LuH2Br (space group R-3m) was studied in r2SCAN+D4+SOC, where its volume equals 14.6 Å³/atom.
CdBe2Se3 (space group Cc) was studied in HSE06 hybrid DFT, where its volume equals 20.4 Å³/atom.
Within HSE06 hybrid DFT, Tl2CO3 (space group C2/m) is found to have a volume of 20.9 Å³/atom.
Within r2SCAN meta-GGA, Ni5Sc4La (space group P4/mmm) is found to have a volume of 16.7 Å³/atom.
BaAsP2 (space group P-1) was studied in B3PW91, where its volume equals 26.0 Å³/atom.
HfZrCN (space group I-4m2) was studied in DFT (PBEsol), where its volume equals 12.0 Å³/atom.
Within DFT (PBEsol), Na7KO4 (space group Imm2) is found to have a volume of 17.5 Å³/atom.
Al2Ga2HgMgS6Se2 (space group P1) was studied in DFT (PBEsol), where its volume equals 22.7 Å³/atom.
Ru2NbTa3 (space group Amm2) was studied in r2SCAN meta-GGA, where its volume equals 16.5 Å³/atom.
Within PET-MAD-S 1.6 (machine-learned potential), CdZnPb2As4 (space group I-4) is found to have a volume of 28.2 Å³/atom.
Within r2SCAN meta-GGA, CsIO3 (space group Pmn21) is found to have a volume of 20.5 Å³/atom. As measured, CsIO3 (R3m) has a volume of 20.37 Å³/atom (296 K, diffraction).
Ca2NiWO6 (space group P21/c) was studied in HSE06 hybrid DFT, where its volume equals 11.5 Å³/atom. Measurements on Ca2NiWO6 (P21/c) find a volume of 11.50 Å³/atom (diffraction).
Within r2SCAN meta-GGA, Zn3Ru (space group I4/mmm) is found to have a volume of 13.4 Å³/atom. In the lab, Zn3Ru (I4/mmm) shows a volume of 13.80 Å³/atom (293 K, diffraction).
Within HSE06 hybrid DFT, Lu4Sr3O9 (space group R32) is found to have a volume of 15.5 Å³/atom.
Within DFT (PBEsol), IrCo3Sb4P4 (space group P1) is found to have a volume of 16.6 Å³/atom.
Within OFR2, Zr2Si2TeS (space group P4mm) is found to have a volume of 19.3 Å³/atom.
CoTe (space group P4/nmm) was studied in r2SCAN+rVV10, where its volume equals 20.8 Å³/atom.
ZnHg2MgSe4 (space group I-42m) was studied in AM05, where its volume equals 27.6 Å³/atom.
Within PET-OMAD-S (machine-learned potential), AlIn5As4P2 (space group P1) is found to have a volume of 26.3 Å³/atom.
Within r2SCAN+SOC, CuPt2Y (space group I4/mmm) is found to have a volume of 16.9 Å³/atom.
Within r2SCAN meta-GGA, Pt5Ni3Si4 (space group I-42m) is found to have a volume of 14.3 Å³/atom.
GaBAs2 (space group P3m1) was studied in r2SCAN meta-GGA, where its volume equals 18.1 Å³/atom.
Ca6O5F (space group C2/m) was studied in r2SCAN+D3(BJ), where its volume equals 13.7 Å³/atom.
Ag3NaTe4O14 (space group C2/m) was studied in SevenNet-0 (machine-learned potential), where its volume equals 13.3 Å³/atom.